First-principles data

According to PET-OMat-S+D3(BJ) (machine-learned potential), ZrSn4S10 (P-3m1) (+0.8% biaxial strain in the (0001) plane) has a mean atomic volume of 23 Å^3/atom.
According to MACE-MPA-0 (machine-learned potential), Ni₂CuSn (P3m1) ((0001) biaxial strain, ε = -4.5%) has a mean atomic volume of 13 Å^3/atom. When unstrained Ni2CuSn (Fm-3m) is measured, the volume is 13.05 Å³/atom (diffraction).
According to DFT-PBEsol, Sc2AlN3 (I4/mmm) has a mean atomic volume of 10 Å^3/atom.
At the MEAM (force field) level, FeCoMn₂ (F-43m) ((111) biaxial strain, ε = -1%) shows a mean atomic volume of 12 Å^3/atom.
According to PBE+U, Rb3MgNi2F9 (P63/mmc) has a mean atomic volume of 15 Å^3/atom.
According to DFT-PBE, Pr3RuNi (P63/m) has a mean atomic volume of 26 Å^3/atom.
At the r2SCAN+D3(BJ) level, AgNS₂ (Imm2) (under 2 GPa pressure) shows a mean atomic volume of 17 Å^3/atom.
According to DFT-PBE, Cu₂TlSe₂ (I4/mmm) has a mean atomic volume of 22 Å^3/atom.
According to DFT-r2SCAN, TiO2 (C2221) has a mean atomic volume of 24 Å^3/atom. In experiments on TiO2 (P42/mnm), the volume is 10.39 Å³/atom (diffraction).
According to EAM (force field), PtCu (R-3m) has a mean atomic volume of 13 Å^3/atom.
According to optB86b-vdW, alpha-Ta has a mean atomic volume of 18 Å^3/atom. As measured, it has a volume of 18.06 Å³/atom (diffraction).
According to DFT-PBEsol, MgLu2O4 (I4/mmm) has a mean atomic volume of 11 Å^3/atom.